Calculated properties

| Crystal | Symmetry | Case | measured | Functional | Remark | Result |
|---|---|---|---|---|---|---|
| MnRe3Ga4Si4 | I4mm | uniaxially strained by +3% along [110], zero transverse strain | - | PET-MAD-S 1.6 (machine-learned potential) | - | lowest q = 0 optical phonon frequency ν_opt (minus sign if imaginary) 95.03 cm^-1 |
| Pd3Cu2Ge | Cmmm | under uniaxial strain of -2% in the [010] direction | - | PBEsol | - | lowest q = 0 optical phonon frequency ν_opt (minus sign if imaginary) 95.76 cm^-1 |
| ullmannite-type IrBiTe | - | - | - | r2SCAN | - | lowest q = 0 optical phonon frequency ν_opt (minus sign if imaginary) 78.29 cm^-1; average lattice thermal conductivity at room temperature 11.92 W/m-K; average κL at room temperature (isotopically pure) 12.06 W/m-K |
| ZrCuAuZn | F-43m | - | - | MACE-MPA-0 (machine-learned potential) | - | lowest q = 0 optical phonon frequency ν_opt (minus sign if imaginary) 95.13 cm^-1 |
| Ga5N3As2 | R3m | under an applied pressure of 2.5 GPa | - | MACE-MPA-0 (machine-learned potential) | - | lowest q = 0 optical phonon frequency ν_opt (minus sign if imaginary) 33.33 cm^-1 |
| CdAlNO | Pmc21 | - | - | r2SCAN | - | lowest q = 0 optical phonon frequency ν_opt (minus sign if imaginary) 70.36 cm^-1; average high-frequency dielectric constant 4.741; n_avg (long-wavelength limit, mean over directions) 2.177 |
| ZnHfO3 | R-3 | - | - | PBEsol | - | lowest q = 0 optical phonon frequency ν_opt (minus sign if imaginary) 107.2 cm^-1; average high-frequency dielectric constant 4.774; n_avg (long-wavelength limit, mean over directions) 2.185; refractive index difference ne − no -0.132 |
| Li3ClI2 | Imm2 | - | - | PET-OMat-S+D3(BJ) (machine-learned potential) | - | lowest q = 0 optical phonon frequency ν_opt (minus sign if imaginary) 42.92 cm^-1 |
| ScAu5 | F-43m | - | - | PBEsol | - | lowest q = 0 optical phonon frequency ν_opt (minus sign if imaginary) -40.21 cm^-1 |
| WPt2Cu | Pmmm | - | - | PBEsol | - | lowest q = 0 optical phonon frequency ν_opt (minus sign if imaginary) 97.71 cm^-1; total EPC strength λ 0.364; electron MFP at room temperature 7.125 nm |
| BeCaSnSiP4 | I-4 | - | - | PBEsol | - | lowest q = 0 optical phonon frequency ν_opt (minus sign if imaginary) 76.01 cm^-1 |
| La2CoSn | R3m | -1.6% biaxial strain in the (11-20) plane | - | r2SCAN | - | lowest q = 0 optical phonon frequency ν_opt (minus sign if imaginary) 79.65 cm^-1 |
| Li2CdGeSe2Te2 | Fmm2 | biaxial ε∥ = +2%, (010) plane | - | PET-OMat-S+D3(BJ) (machine-learned potential) | - | lowest q = 0 optical phonon frequency ν_opt (minus sign if imaginary) 37.49 cm^-1 |
| ScTaO4 (scandium orthotantalate) | I4_1md | - | - | r2SCAN | - | lowest q = 0 optical phonon frequency ν_opt (minus sign if imaginary) 99.29 cm^-1; average lattice thermal conductivity at room temperature 9.818 W/m-K; 300 K lattice thermal conductivity (LTC) transverse to the c axis 9.314 W/m-K; lattice thermal conductivity in the c direction at room temperature 10.82 W/m-K; average κL at room temperature (isotopically pure) 9.820 W/m-K |
| PbZn4Te2Se3 | Cm | in the PbCd4Te2Se3 lattice | - | PBEsol | - | lowest q = 0 optical phonon frequency ν_opt (minus sign if imaginary) 35.35 cm^-1; average high-frequency dielectric constant 8.934; n_avg (long-wavelength limit, mean over directions) 2.989 |
| Ti3Pb | Cmcm | - | - | SevenNet-0 (machine-learned potential) | doubtful | lowest q = 0 optical phonon frequency ν_opt (minus sign if imaginary) 60.44 cm^-1 |
| WCo | Pmma | -0.75% biaxial strain in the (001) plane | - | PBEsol | - | lowest q = 0 optical phonon frequency ν_opt (minus sign if imaginary) 70.78 cm^-1 |
| SiH3I | Pmn21 | on the lattice of SiH3Br | - | LDA | - | lowest q = 0 optical phonon frequency ν_opt (minus sign if imaginary) 50.03 cm^-1 |
| Sr4GeSe5 | I4 | on the lattice of Ca4GeSe5 | - | PBEsol | - | lowest q = 0 optical phonon frequency ν_opt (minus sign if imaginary) 59.89 cm^-1 |
| Nb2MoZn | P4/mmm | - | - | HSEsol | - | lowest q = 0 optical phonon frequency ν_opt (minus sign if imaginary) 140.6 cm^-1 |
| Sr2AuP | R-3m | - | - | r2SCAN | - | lowest q = 0 optical phonon frequency ν_opt (minus sign if imaginary) 62.81 cm^-1; average lattice thermal conductivity at room temperature 1.268 W/m-K; 300 K lattice thermal conductivity (LTC) transverse to the c axis 1.380 W/m-K; lattice thermal conductivity in the c direction at room temperature 1.044 W/m-K; average κL at room temperature (isotopically pure) 1.268 W/m-K |
| CaF2 (calcium difluoride) | Fm-3m | under uniaxial strain of +1.5% in the [110] direction | unstrained CaF2 (Fm-3m): thermal conductivity = 9.7 W/(m K) (295 K, two-strip method) | PBEsol | - | lowest q = 0 optical phonon frequency ν_opt (minus sign if imaginary) 233.8 cm^-1; average lattice thermal conductivity at room temperature 7.950 W/m-K; average κL at room temperature (isotopically pure) 7.982 W/m-K |
| LaSe2 (lanthanum diselenide) | C2/m | - | - | r2SCAN | - | lowest q = 0 optical phonon frequency ν_opt (minus sign if imaginary) 56.68 cm^-1; average high-frequency dielectric constant 7.966; n_avg (long-wavelength limit, mean over directions) 2.822 |
| RaSnF6 | R-3 | at 3 GPa | - | r2SCAN+D3(BJ) | - | lowest q = 0 optical phonon frequency ν_opt (minus sign if imaginary) 101.7 cm^-1; average high-frequency dielectric constant 2.412; n_avg (long-wavelength limit, mean over directions) 1.553; refractive index difference ne − no 0.029 |